Q: What does revTPSS give for rutile germanium dioxide(0 0 1) (P4<sub>2</sub>/mnm) (7.2 Å film)?
A: The EA is 6.3 eV.

Q: What does PET-OMat-S (machine-learned potential) give for a neutral Sc antisite on the In site in InScYN<sub>3</sub> (P3m1) (24-atom cell, from the pure elements)?
A: The energy of formation is -4.2 eV.

Task: estimate the r2SCAN result for Cd<sub>2</sub>Zn<sub>2</sub>TeSe<sub>2</sub>S (P2).
Answer: electron effective mass 0.12 m_0

Task: estimate the PBE result for vanadium at the Ti position in TiO<sub>2</sub> (titanium dioxide) (Pnma) (1 in 8).
Answer: calculated largest gap near E<sub>F</sub> 2.346 eV and calculated energy of the lowest unoccupied state relative to the highest occupied state 0.553 eV
Experiment gives undoped TiO2 (phase not stated) a band gap of 3.2 eV.

Q: What does r2SCAN+D3(BJ) give for a 2D sheet of GaInSe<sub>2</sub> (P3m1) (3 layers) (remark: doubtful)?
A: The EA is 4.2 eV.

Q: What does PBE0@PBE give for ZrSiC<sub>2</sub> (Cm)?
A: The calculated band gap is 1.7 eV.

Task: estimate the LDA result for Ga<sub>2</sub>NbTi (Pmmm).
Answer: lattice parameter a 2.788 Å, length of lattice vector b 3.921 Å, length of lattice vector c 5.543 Å, volumetric mass density 7.680 g/cm3, average nearest-neighbor distance 2.738 Å and minimum atomic pair distance r<sub>min</sub> 2.710 Å

Task: estimate the PBEsol result for ZnMg<sub>4</sub>O<sub>5</sub> (C2/m).
Answer: VRH shear modulus G 112.2 GPa and isotropic Young's modulus in the Voigt–Reuss–Hill (VRH) scheme 274.7 GPa

Task: estimate the PBEsol result for a slab model of the (110) surface of GaBi (gallium bismuthide) (about 9 Å thick).
Answer: ionisation energy 4.1 eV

Task: estimate the PBEsol result for diamond-cubic germanium(1 1 0) (Fd-3m) (6.0 Å film, hydrogen-capped).
Answer: E<sub>surf</sub> with the bulk solid and H<sub>2</sub> molecules as reference states 0.366 J m⁻²

Q: What does PBE give for FeW<sub>2</sub>B<sub>2</sub>(1 0 0) (Immm) (6.3 Å film) (remark: doubtful)?
A: The DOS near E<sub>F</sub> (about ±0.2 eV) is 0.968 states/eV per atom.

Task: estimate the r2SCAN result for 6R-tantalum diselenide.
Answer: DOS near E<sub>F</sub> (about ±0.2 eV) 0.570 states/eV per atom

Task: estimate the LDA result for fluorite-type cobalt disilicide (remark: doubtful: it includes the strain energy of another functional's geometry).
Answer: E<sub>form</sub> -0.5 eV atom⁻¹
As measured, it has a formation enthalpy of -24.6 kcal/mol (298 K).

Q: What does PBEsol give for the (11-20) surface of ZnGeN<sub>2</sub> (zinc germanium nitride) (R3m) (6.4 Å film)?
A: The EA is 4.9 eV.

Task: estimate the HSE06@PBE result for clinopyroxene magnesium metagermanate(0 0 1) (C2/c) (10.2 Å film).
Answer: calculated direct band gap 4.475 eV
As measured, bulk MgGeO3 (Pbca) has an optical gap of 5.68 eV (polycrystal, 295 K, diffuse reflectance).

Q: What does MACE-MPA-0 (machine-learned potential) give for Ta3S4 (C2/m)?
A: The volume per atom is 17 Å³/atom.

Q: What does WC give for β-gallium oxide(1 0 0) (18.2 Å film)?
A: The ionisation energy is 7.2 eV.

Q: What does PBEsol give for the (010) surface of TiSi (Cmmm) (4.1 Å film)?
A: The average nearest-neighbor distance is 2.605 Å, the z<sub>max</sub> − z<sub>min</sub> of the slab's atomic positions is 2.077 Å and the minimum atomic pair distance r<sub>min</sub> is 2.585 Å.

Task: estimate the PBEsol+D3 result for Sb at the S position (site 1 of 4) in Ga<sub>3</sub>InS<sub>4</sub> (P3m1) (1 in 16) (remark: doubtful: the moment doesn't fit the electron count, so bands are partly filled on this k-mesh).
Answer: cell spin magnetic moment 0.556 Bohr magnetons and largest local magnetic moment (spin contribution) 0.139 Bohr magnetons

Q: What does SevenNet-l3i5 (machine-learned potential) give for Zn substituting for B in AlBN2 (Pmc21) (1 in 16)?
A: The energy of substitution is 2.2 eV.

Q: What does MACE-MPA-0 (machine-learned potential) give for Ag2TaNbO6 (R-3)?
A: The E<sub>form</sub> is -2.0 eV atom⁻¹.

Task: estimate the PBEsol result for TiSiO<sub>4</sub> (titanium orthosilicate) (Pmn2<sub>1</sub>).
Answer: lattice parameter a 2.805 Å, length of lattice vector b 8.892 Å, length of lattice vector c 4.375 Å, volumetric mass density 4.259 g/cm3, average nearest-neighbor distance 1.823 Å and minimum atomic pair distance r<sub>min</sub> 1.784 Å

Task: estimate the r2SCAN result for TiWO<sub>4</sub>(1 0 0) (I-4m2) (5.8 Å film).
Answer: DOS near E<sub>F</sub> (about ±0.2 eV) 0.406 states/eV per atom

Task: estimate the PBEsol result for Ge substituting for Si (next to 4 Co) in Co2NiSi6 (P-3m1) (1 in 24).
Answer: DOS near E<sub>F</sub> (about ±0.4 eV) 0.258 states/eV per atom

Q: What does PBE+D3(BJ) give for ZrSnS4 (P2/m)?
A: The lattice parameter a is 5.713 Å, the length of lattice vector b is 3.639 Å, the length of lattice vector c is 6.400 Å, the volumetric mass density is 4.223 g/cm3, the average nearest-neighbor distance is 2.555 Å and the lattice angle β of the conventional cell is 91.98 °.

Task: estimate the rev-vdW-DF2 result for a neutral missing Sb atom in BiSnSbTe<sub>4</sub> (R3m) (28-atom cell, from the pure elements).
Answer: energy of formation 1.5 eV

Task: estimate the PBE result for the (11-20) surface of AgIn (P3m1) (4.9 Å film).
Answer: WF 4.0 eV

Task: estimate the PBE result for the (010) surface of NbAs2 (C2/m) (3.4 Å film).
Answer: WF 5.0 eV

Q: What does LDA give for Zn substituting for Pt (next to 2 Al, 4 Cu and 6 Pt) in Pt5Cu3Al2 (C2/m) (20% Zn)?
A: The DOS near E<sub>F</sub> (about ±0.4 eV) is 0.474 states/eV per atom.

Task: estimate the WC result for rock-salt YBi (Fm-3m).
Answer: DOS near E<sub>F</sub> (about ±0.2 eV) 0.152 states/eV per atom and mean carrier speed at the Fermi energy 7.364 10⁵ m/s

Task: estimate the r2SCAN result for B substituting for C (next to 3 Mo and 3 Zr) in Zr3MoC4 (R-3m) (6.25% B).
Answer: DOS near E<sub>F</sub> (about ±0.4 eV) 0.236 states/eV per atom

Task: estimate the rev-vdW-DF2 result for trigonal Se (P3221).
Answer: electron effective mass 0.09 m_0